{"formula": "CaBi2O6", "sg": "P-31m, trigonal", "xc": "PET-OMat-S (machine-learned potential)", "stiffness matrix element C44 [GPa]": 32.14, "Poisson's ratio from the Hill-averaged bulk and shear moduli": 0.297, "polycrystalline P-wave velocity [km/s]": 4.404, "speed of sound (shear waves, polycrystal) [km/s]": 2.366, "Debye temperature (elastic) [K]": 315.5}
{"formula": "ZrAu5Sb", "sg": "P4/mmm, tetragonal", "xc": "AM05", "volume per atom [Å³ per atom]": 20}
{"formula": "ZrS", "sg": "P4/nmm, tetragonal", "case": "-1% isotropic strain within the (001) plane", "xc": "HSE03", "volume per atom [Å³ per atom]": 18, "observed": "unstrained ZrS (P4/nmm): volume = 19.88 Å³/atom (diffraction)"}
{"formula": "NaH3N3C3O3Cl", "sg": "R3m, rhombohedral", "xc": "GGA-PBEsol", "lowest zone-center optical phonon frequency (negative if imaginary) [cm-1]": 54.53, "orientationally averaged electronic relative permittivity ε_r,∞": 2.347, "long-wavelength index of refraction (isotropic average)": 1.532, "birefringence n_∥ − n_⊥ relative to the optic axis": -0.251}
{"formula": "HfFe5", "sg": "F-43m", "case": "+2.4% uniaxial strain along [110]", "xc": "r²SCAN", "DOS within ~0.2 eV of E_F [states/eV per atom]": 0.367, "spin polarisation of the electronic states near the Fermi level [%]": -23.89, "maximum spin magnetic moment on a single atom [Bohr magnetons]": 3.062, "E_strained − E_unstrained [meV/atom]": 5.609, "longitudinal stress in uniaxial tension (+) or compression (−) [GPa]": 5.507}
{"formula": "Y2O3", "sg": "Pbcn, orthorhombic", "case": "5 GPa", "xc": "r²SCAN", "longest center-to-vertex distance in the Y coordination polyhedron [angstrom]": 2.369, "(V − V_0)/V_0 [%]": -2.942}
{"formula": "In2Ga3P5", "sg": "I-4m2", "xc": "r²SCAN", "formation energy from the elements [eV atom⁻¹]": -0.4}
{"formula": "ZrMoGe2Si2", "sg": "C2/m, monoclinic", "xc": "GGA-PBEsol", "density ρ [g/cm³]": 6.898, "mean nearest-neighbour distance [angstrom]": 2.685, "lattice constant a [angstrom]": 8.989, "cell parameter along the b axis [angstrom]": 3.288, "unit cell dimension c [angstrom]": 6.808, "β (conventional cell) [deg]": 111.6}
{"formula": "NaCaBN2", "sg": "I-4m2, tetragonal", "xc": "r²SCAN", "electron band mass [m0]": 0.51}
{"formula": "Be2CuGaTe4", "sg": "I-42m, tetragonal", "xc": "PET-OMat-S (machine-learned potential)", "K_0 [GPa]": 52}
{"formula": "BaAlSiN3", "sg": "P21", "xc": "GGA-PBEsol", "K_0 [GPa]": 159}
{"formula": "ScPd2AgGa2", "sg": "P-3m1, trigonal", "xc": "PET-OMat-S (machine-learned potential)", "formation energy from the elements [eV atom⁻¹]": -0.6}
{"formula": "HfAl2Mn3", "sg": "P4/mmm", "xc": "TASK", "DOS within ~0.2 eV of E_F [states/eV per atom]": 0.552, "spin polarisation of the electronic states near the Fermi level [%]": -39.78, "maximum spin magnetic moment on a single atom [Bohr magnetons]": 3.700}
{"formula": "Mn2Fe3", "sg": "Fmmm, orthorhombic", "xc": "DFT-LDA", "DOS within ~0.2 eV of E_F [states/eV per atom]": 1.226, "spin polarisation of the electronic states near the Fermi level [%]": 50.16, "maximum spin magnetic moment on a single atom [Bohr magnetons]": 2.337}
{"formula": "KAlSe2", "sg": "I-42d, tetragonal", "xc": "r²SCAN", "volume per atom [Å³ per atom]": 29}
{"formula": "RbKH2I4", "sg": "I222, orthorhombic", "xc": "GGA-PBEsol", "speed of sound (shear waves, polycrystal) [km/s]": 1.183, "Debye temperature (elastic) [K]": 119.7}
{"formula": "Mg2Bi3As", "sg": "C2, monoclinic", "xc": "rVV10", "formation energy from the elements [eV atom⁻¹]": -0.1}
{"formula": "monoclinic AlNbO4", "sg": "C2/m", "case": "-2% biaxial strain in the (001) plane", "xc": "GGA-PBEsol", "volume per atom [Å³ per atom]": 11}
{"formula": "SrCa5P3At3", "sg": "Cm, monoclinic", "case": "6 GPa", "xc": "DD-r2SCANH", "calculated minimum direct band gap [eV]": 2.880}
{"formula": "MgInSc2Ni", "sg": "Cmcm, orthorhombic", "xc": "HSE", "calculated energy band gap [eV]": 0.0}
{"formula": "CsHgBiBr3Cl3", "sg": "P1, triclinic", "xc": "MACE-MPA-0 (machine-learned potential)", "K_0 [GPa]": 5}
{"formula": "Fe2Co3Ge", "sg": "P-3m1, trigonal", "xc": "GGA-PBEsol", "stiffness matrix element C13 [GPa]": 125.9, "stiffness matrix element C33 [GPa]": 380.7, "stiffness matrix element C44 [GPa]": 74.02, "maximum spin magnetic moment on a single atom [Bohr magnetons]": 2.771, "Poisson's ratio from the Hill-averaged bulk and shear moduli": 0.315, "polycrystalline P-wave velocity [km/s]": 6.018}
{"formula": "CsRb2KH4", "sg": "Cmmm", "xc": "RPA@r2SCAN", "formation energy from the elements [eV atom⁻¹]": -0.3}
{"formula": "LuZn2In", "sg": "Fm-3m, cubic", "xc": "TM", "formation energy from the elements [eV atom⁻¹]": -0.2}
{"formula": "ZrSSe", "sg": "P3m1, trigonal", "case": "+3% isotropic strain within the (0001) plane", "xc": "r2SCAN+D3(BJ)", "lattice constant a [angstrom]": 3.839, "unit cell dimension c [angstrom]": 5.921, "density ρ [g/cm³]": 4.444, "mean nearest-neighbour distance [angstrom]": 2.628, "shortest Zr–neighbor distance in the first coordination shell [angstrom]": 2.584, "longest center-to-vertex distance in the Zr coordination polyhedron [angstrom]": 2.717}
{"formula": "CdZnO2", "sg": "P3m1, trigonal", "xc": "GGA-PBEsol", "remark": "without LO-TO splitting", "highest phonon wavenumber at q = 0 (without LO–TO splitting) [cm-1]": 547}
{"formula": "WVSi4", "sg": "P4/nmm, tetragonal", "xc": "r2SCAN+SOC", "DOS within ~0.4 eV of E_F [states/eV per atom]": 0.284}
{"formula": "ZrWGeSi3", "sg": "P4mm, tetragonal", "xc": "r²SCAN", "density ρ [g/cm³]": 7.826, "mean nearest-neighbour distance [angstrom]": 2.650, "lattice constant a [angstrom]": 3.271, "unit cell dimension c [angstrom]": 8.566, "mean distance between the zirconium site and the 10 closest atoms [angstrom]": 2.866}
{"formula": "SrAu2MgSn", "sg": "I-4m2, tetragonal", "xc": "vdW-DF2", "DOS within ~0.2 eV of E_F [states/eV per atom]": 0.591}
{"formula": "CoAgSn4", "sg": "P4/mmm, tetragonal", "xc": "r²SCAN", "volume per atom [Å³ per atom]": 22}
{"formula": "YGe2NbO8", "sg": "I-4, tetragonal", "xc": "r²SCAN", "formation energy from the elements [eV atom⁻¹]": -2.6}
{"formula": "MoVSe4", "sg": "P-6m2", "case": "on the lattice of MoVS4", "xc": "rVV10", "net spin moment [μ_B/atom]": 0.1}